Calculations on IrVO3 in Pm with r²SCAN+U (remark: the magnetic order is undecided) yield a magnetic moment per atom of 0.21 μB per atom.

Calculations on Ag2ZnSiO4 in Pc (no spin) with DFT-r2SCAN yield a mean atomic volume of 13.0 Å³/atom. Measurements on Ag2ZnSiO4 (Pc) find a volume of 12.98 Å³/atom (diffraction).

Calculations on TlGeTe in R-3m with r²SCAN+rVV10 yield a bulk modulus of 29 GPa.

Calculations on hexagonal Ni3GeS5 in P6_3mc with r²SCAN+rVV10 yield a largest atomic magnetic moment of 1.42 Bohr magnetons, a saturation magnetization of 0.00 T, an absolute spin polarisation at the Fermi level of 0.00 % and an energy advantage of parallel spin alignment over the best alternative arrangement of -123 meV per magnetic atom.

With r²SCAN+rVV10, we obtain for trigonal HoMnPS in P3m1 (remark: 4f levels left out) a computed min. direct gap of 0.96 eV.

Calculations on wurtzite copper(I) iodide in P6_3mc with derived from r²SCAN and from the RPA on formation and cohesion (on r²SCAN's orbitals) yield a formation energy difference (RPA − DFT) of -0.12 eV atom⁻¹.

With DFT-HSE06, we obtain for orthorhombic AlVBO4 in Imma a computed min. direct gap of 3.27 eV.

Calculations on hexagonal TbInSb2 in P6_3/mmc with r²SCAN+rVV10 yield a mean atomic volume of 29.6 Å³/atom.

With DFT-r2SCAN, we obtain for Mn3NiSi4 in R3 a magnetic moment per atom of 0.65 μB per atom.

With DFT-r2SCAN, we obtain for triclinic La2NbAg in P-1 a heat of formation of -0.09 eV atom⁻¹.

With r²SCAN+U, we obtain for the (001) surface of NiV2Cl6 in C2/m an ionization potential (IP) of 6.07 eV.

Calculations on monoclinic Tl6Mg5PdO16 in P2/m with r²SCANh yield a mean atomic volume of 12.7 Å³/atom.

Calculations on a rhombohedral Ir3B(11-23) slab in R-3c with DFT-r2SCAN yield a surface formation energy of 1.91 J/m2.

Calculations on Zn2S3 in P21 with r²SCAN+rVV10 yield a ρ of 3.74 g/cm³, a decomposition energy (negative if stable) of 32 meV atom⁻¹ and a cohesive energy E_c of 3.27 eV atom⁻¹.

With DFT-r2SCAN, we obtain for an orthorhombic Co2MnSi(010) slab in Imm2 a surface formation energy of 1.92 J/m2.

With DFT-r2SCAN, we obtain for MoRh8 in C2/m a ρ of 12.22 g/cm³, a decomposition energy (negative if stable) of 12 meV atom⁻¹, a cohesive energy E_c of 5.59 eV atom⁻¹ and a density of states at the Fermi energy of 0.86 per eV per atom.

Calculations on monoclinic MgSn24S53 in Cm with DFT-HSE06 yield a computed VBM–CBM gap of 1.88 eV.

With r²SCAN+rVV10, we obtain for AuTaSbS5 in P-1 a magnetic moment per atom of 0.00 μB per atom.

With DFT-r2SCAN, we obtain for TbZrVO6 in P-1 (no spin) a mean atomic volume of 11.8 Å³/atom.

With DFT-r2SCAN, we obtain for SrY2Se4 in C2/m a computed VBM–CBM gap of 2.19 eV.

With DFT-r2SCAN, we obtain for tetragonal UNb3 in P4/nmm a heat of formation of 0.06 eV atom⁻¹.

Calculations on zinc-blende CdSe in F-43m with r²SCAN+rVV10 yield a ρ of 5.60 g/cm³, a decomposition energy (negative if stable) of -376 meV atom⁻¹ and a cohesive energy E_c of 2.74 eV atom⁻¹. In the lab, it shows a density of 5.66 g/cm³ (zinc blende). In the lab, CdSe (P63mc) shows a cohesive energy of 484 kJ/mol (heats of formation).

With DFT-HSE06, we obtain for MgB2C4 in C2/c a computed VBM–CBM gap of 0.36 eV.

With DFT-r2SCAN, we obtain for monoclinic Mg3Be2(CN2)5 in C2/m a heat of formation of -0.58 eV atom⁻¹.